Computed values

Task: estimate the DFT-r2SCAN result for HfRuGe in Pnma.
Answer: volume 16.4 Å³/atom

Task: estimate the PET-OMat-S (machine-learned potential) result for WAl₃ in I4/mmm.
Answer: volume 15.2 Å³/atom

Q: What does PET-OMat-S (machine-learned potential) give for MgSc₂Rh in P4/mmm?
A: The volume is 20.2 Å³/atom.

Task: estimate the DFT-r2SCAN result for La₈Al₂Sb₂SeS₃ in C2/m.
Answer: volume 30.3 Å³/atom

Q: What does DFT-PBEsol give for SmAg₂Zn in C2/c?
A: The volume is 20.5 Å³/atom.

Q: What does PET-OMAD-S (machine-learned potential) give for BaRu2SiP in I4mm?
A: The volume is 19.5 Å³/atom.

Task: estimate the DFT-PBEsol result for Ba2PtCu in R3m (-2.25% biaxial strain in the (0001) plane).
Answer: volume 34.1 Å³/atom

Q: What does DFT-PBEsol give for MnPtFe₄ in Cmmm?
A: The volume is 12.1 Å³/atom.

Task: estimate the PET-OMAD-S (machine-learned potential) result for Ag₃In₄ in R3̄m.
Answer: volume 21.0 Å³/atom

Q: What does PET-OMAD-S (machine-learned potential) give for NiAs-type MgTe in P63/mmc?
A: The volume is 25.7 Å³/atom.
Measurements on MgTe (P63mc) find a volume of 33.00 Å³/atom (diffraction).

Q: What does CAM-B3LYP give for LiS in P63/mmc?
A: The volume is 16.4 Å³/atom.

Q: What does DFT-HSE06 give for double perovskite Ba₂ScTaO₆?
A: The volume is 13.9 Å³/atom.

Q: What does MACE-MPA-0 (machine-learned potential) give for Co₂Cu₂Ni in P1̄ (P1̄ ordering, 50% unlike pairs)?
A: The volume is 11.3 Å³/atom.

Task: estimate the DFT-r2SCAN result for Ti₃VO₈ in Immm (biaxial ε∥ = +1.5%, (100) plane).
Answer: volume 10.5 Å³/atom

Q: What does MS2 give for rutile SnO2 in P42/mnm?
A: The volume is 12.1 Å³/atom.
Measurements on it find a volume of 11.91 Å³/atom (diffraction).

Q: What does MACE-MPA-0 (machine-learned potential) give for LaZrPd₂Ge₂ in P3̄m1?
A: The volume is 20.4 Å³/atom.

Task: estimate the rVV10 result for C2H4As4 in Cc.
Answer: volume 16.0 Å³/atom

Task: estimate the rVV10 result for AuSnBi in R-3m.
Answer: volume 28.8 Å³/atom

Q: What does PET-OMAD-S (machine-learned potential) give for Ca₂AgPd₃Al₄ in P4̄m2?
A: The volume is 18.9 Å³/atom.

Task: estimate the rVV10 result for C₁₀H₁₄O₄Pt in P1̄.
Answer: volume 9.2 Å³/atom
In experiments on C10H14O4Pt (P-1), the volume is 9.54 Å³/atom (200 K, diffraction).

Q: What does SevenNet-0 (machine-learned potential) give for CuAlS₂ in Pmn2₁?
A: The volume is 19.8 Å³/atom.
Experiment gives CuAlS2 (I-42d) a volume of 18.38 Å³/atom (diffraction).

Q: What does DFT-r2SCAN give for YB6 in Pm-3m (+2% biaxial strain in the (110) plane)?
A: The volume is 10.0 Å³/atom.

Task: estimate the MACE-MPA-0 (machine-learned potential) result for KLiTlAs in R3m.
Answer: volume 29.2 Å³/atom

Task: estimate the DFT-PBEsol result for pseudobrookite Ga₂TiO₅.
Answer: volume 11.1 Å³/atom

Task: estimate the DFT-r2SCAN result for Sn₂ZrPbO₆ in P4mm.
Answer: volume 14.1 Å³/atom

Task: estimate the HSEsol result for Y3Pd2In3 in P-62m (-0.8% biaxial strain in the (0001) plane).
Answer: volume 22.5 Å³/atom

Task: estimate the DFT-r2SCAN result for Y₃Pd₂In₇ in R3̄m.
Answer: volume 23.2 Å³/atom

Q: What does DFT-r2SCAN give for ZrPdAuTl in F-43m?
A: The volume is 19.1 Å³/atom.

Task: estimate the rVV10 result for C₉H₃Cl₂NO₂S in C2/c (pressurized to 3 GPa).
Answer: volume 11.2 Å³/atom
When C9H3Cl2NO2S (C2/c) at ambient pressure is measured, the volume is 13.11 Å³/atom (120 K, diffraction).

Q: What does PET-OMat-S (machine-learned potential) give for VRuCoCd in P4mm?
A: The volume is 14.4 Å³/atom.

Q: What does SevenNet-0 (machine-learned potential) give for Cu₇Sb in Fm3̄m?
A: The volume is 13.3 Å³/atom.

Q: What does N12 give for CsCl-type CoSi in Pm-3m (-1.6% uniaxial strain along [001])?
A: The volume is 10.7 Å³/atom.